Calculated properties

[revPBE+D3(BJ)] InAlN2 (R3m), +1.5% biaxial strain in the (0001) plane: mean electron effective mass = 0.14 m_e
[revPBE] cubic BAs (F-43m), at 10 GPa: mean electron effective mass = 0.29 m_e
[GGA-PBEsol] C3Si2Ti (I-4m2, #119) (remark: doubtful): mean electron effective mass = 0.30 m_e
[PBEsol+D3(BJ)] zinc-blende BP (F-43m, #216), +1.2% equibiaxial strain in (001): mean electron effective mass = 0.31 m_e; vs experimental value: unstrained BP (zincblende, F-43m): electron mass 0.67 m_e (300 K)
[non-SCC DFTB (tight binding)] cubic BN, +2.4% [110] uniaxial strain: mean electron effective mass = 0.52 m_e
[GGA-PBEsol] B2AsSb (R3m), +3% uniaxial strain along [0001]: mean electron effective mass = 0.31 m_e
[GGA-PBEsol] zinc-blende SZn (F-43m, #216): mean electron effective mass = 0.17 m_e; vs experimental value: electron mass 0.34 m_e (cubic)
[GGA-PBEsol] AlCaHSi (P3m1, #156), cell parameters taken from SrAlSiH (remark: doubtful: the gap is so narrow that the bands may be inverted): mean electron effective mass = 0.24 m_e
[BLYP] C2SiTi (P-4m2, #115), -1% equibiaxial strain in (110): mean electron effective mass = 0.53 m_e
[LDA] B2InN3 (P3m1, #156): mean electron effective mass = 0.34 m_e
[GGA-PBEsol] vacancy-ordered double perovskite Rb2ZrCl6 (Fm-3m) (remark: doubtful): mean electron effective mass = 1.72 m_e
[SCAN] 3C-SiC (F-43m), at 5 GPa: mean electron effective mass = 0.29 m_e; vs experimental value: SiC (zincblende, F-43m) at ambient pressure: electron mass 0.31 m_e
[GLLB-SC] ZrPtGe (F-43m): mean electron effective mass = 0.91 m_e
[PW91] zinc-blende CdSe (F-43m, #216), -1.6% [001] uniaxial strain: mean electron effective mass = 0.05 m_e; vs experimental value: CdSe (F-43m): electron mass 0.119 m_e (film, doped, 10.5 nm, 4.2 K, cyclotron resonance)
[r²SCAN] zinc-blende CdS (F-43m), at 8 GPa: mean electron effective mass = 0.16 m_e; vs experimental value: CdS (P63mc) at ambient pressure: electron mass 0.2 m_e (300 K)
[GGA-PBE] H4LiNa3 (Pm-3m, #221): mean electron effective mass = 0.64 m_e
[GGA-PBEsol] Al2PSb (P-4m2) (remark: doubtful): mean electron effective mass = 0.20 m_e
[revTPSS] B3InN4 (P-43m, #215): mean electron effective mass = 0.91 m_e